First-principles data

1. CsTmCdTe3 (Cmcm, #63): RPBE lattice constant a 4.594 angstrom, cell parameter along the b axis 18.003 angstrom, cell length c 12.028 angstrom [expt.: a = 4.457, b = 16.824, c = 11.696 Å (293 K, diffraction, on the paper's own axes)]
2. Na2Mg(CO3)2 (R-3, #148): vdW-DF3-opt2 K_0 74 GPa [expt.: bulk modulus 68.6 GPa (single crystal, synchrotron single-crystal XRD in a diamond-anvil cell)]
3. Tl (P63/mmc): r²SCANh K_0 34 GPa [expt.: bulk modulus 35.9 GPa (298 K, isothermal)]
4. potassium tetracyanozincate (Fd-3m, #227): revPBE c33 20.9 GPa, c44 4.3 GPa, c66 4.3 GPa
5. thallium gallium telluride (I4/mcm, #140): optB86b-vdW theoretical bandgap 0.22 eV [expt.: band gap 0.84 eV (thermal gap from electrical transport)]
6. Hf2Au (I4/mmm, #139): MS2 cell volume per atom 19.7 Å³/atom [expt.: volume 20.19 Å³/atom (diffraction)]
7. osbornite (titanium nitride): r²SCAN0 lattice constant a 4.204 angstrom [expt.: a = 4.225 Å (NaCl type (B1))]
8. YbPO4 (I41/amd): vdW-DF2 theoretical bandgap 0.00 eV